Task: estimate the MACE-MPA-0 (machine-learned potential) result for SrSnS3 (Pnma).
Answer: volume 23.4 Å³ per atom

Q: What does MACE-MPA-0 (machine-learned potential) give for trigonal Ni2In3 (P-3m1, No. 164)?
A: The volume is 18.3 Å³ per atom.
Measurements on it find a volume of 17.65 Å³/atom (diffraction).

Task: estimate the LDA result for orthorhombic VGeSi (Fdd2, No. 43) (ε_[100] = +0.75%, uniaxial).
Answer: density of states within about 0.2 eV of the Fermi level 0.619 states/eV per atom

Q: What does rev-vdW-DF2 give for rhombohedral ReSSe (R3m, No. 160)?
A: The volume is 18.6 Å³ per atom.